DFT results

At the GGA-PBEsol level, MnMo3Ga4 (space group P4/mmm) (remark: not the ground state) shows a bulk modulus of 156 GPa.
At the PET-OMAD-S (machine-learned potential) level, trigonal Pb<sub>2</sub>SrTe<sub>3</sub> (space group P-3m1, #164) shows a bulk modulus of 38 GPa.
At the PET-OMat-S (machine-learned potential) level, PdAuSb4 (space group P4/mmm) shows a bulk modulus of 75 GPa.
At the PET-OMAD-S (machine-learned potential) level, Ga4Al2As3Bi3 (space group P3m1) shows a bulk modulus of 49 GPa.
At the SevenNet-0 (machine-learned potential) level, GaB2NAs2 (space group P3m1) shows a bulk modulus of 106 GPa.
At the PET-OMAD-S (machine-learned potential) level, TaNb2WC4 (space group R3m) (on the lattice of ZrNb2WC4) shows a bulk modulus of 268 GPa.
At the GGA-PBEsol level, monoclinic V<sub>2</sub>Ti<sub>3</sub>N<sub>4</sub> (space group C2/m, #12) shows a bulk modulus of 255 GPa.
At the GGA-PBEsol level, hexagonal SnSc<sub>3</sub>O<sub>2</sub> (space group P6<sub>3</sub>/mmc, #194) (lattice fixed to that of Sc<sub>3</sub>SnN<sub>2</sub>) shows a bulk modulus of 120 GPa.
At the PET-OMat-S (machine-learned potential) level, orthorhombic Al<sub>4</sub>B<sub>3</sub>Sb<sub>7</sub> (space group Imm2, #44) shows a bulk modulus of 63 GPa.
According to r²SCAN, CaLi2Ga (space group Fm-3m) has a bulk modulus of 31 GPa.
At the GGA-PBEsol level, orthorhombic CuCaO<sub>2</sub> (space group Cmmm, #65) shows a bulk modulus of 127 GPa. Experiment gives CuCaO2 (P4/mmm) a bulk modulus of 96 GPa.
According to r²SCAN, tetragonal PbGaKS<sub>4</sub> (space group I-4, #82) (lattice fixed to that of KGaSnS<sub>4</sub>) has a bulk modulus of 22 GPa.
At the PET-OMat-S (machine-learned potential) level, BaAu2 (space group Cmmm) shows a bulk modulus of 44 GPa.
According to PET-MAD-S 1.6 (machine-learned potential), monoclinic HfLi<sub>2</sub>Ba<sub>2</sub>S<sub>5</sub> (space group C2/m, #12) has a bulk modulus of 46 GPa.
At the r²SCAN level, trigonal ZnHg<sub>2</sub>CdS<sub>4</sub> (space group P3m1, #156) shows a bulk modulus of 62 GPa.
According to SG4, tetragonal In<sub>3</sub>CuAs<sub>2</sub>Se<sub>2</sub> (space group P-4m2, #115) has a bulk modulus of 59 GPa.
According to PET-OMAD-S (machine-learned potential), tetragonal Ga<sub>3</sub>Ag<sub>4</sub>CdSr<sub>2</sub> (space group P-4m2, #115) has a bulk modulus of 58 GPa.
According to GGA-PBEsol, tetragonal ordered GaAs<sub>0.75</sub>Sb<sub>0.25</sub> (space group P-4m2, #115) has a bulk modulus of 64 GPa.
At the MACE-MPA-0 (machine-learned potential) level, trigonal Cd<sub>2</sub>Au<sub>3</sub>PdCa<sub>2</sub> (space group P3m1, #156) shows a bulk modulus of 59 GPa.
According to PET-MAD-S 1.6 (machine-learned potential), tetragonal Nb<sub>6</sub>Ta (space group I4/mmm, #139) has a bulk modulus of 110 GPa.
At the BEEF-vdW level, tetragonal CuCoBa<sub>2</sub>N (space group P4/mmm, #123) shows a bulk modulus of 54 GPa.
According to MACE-MPA-0 (machine-learned potential), rhombohedral NiBaC<sub>2</sub>O<sub>6</sub> (space group R-3m, #166) (remark: not the ground state) has a bulk modulus of 76 GPa.
According to GGA-PBEsol, tetragonal In<sub>4</sub>GeSb<sub>2</sub>Te (space group I-42m, #121) has a bulk modulus of 42 GPa.
At the PET-OMAD-S (machine-learned potential) level, monoclinic Al<sub>4</sub>Cu<sub>2</sub>Ta<sub>3</sub> (space group C2/m, #12) shows a bulk modulus of 153 GPa.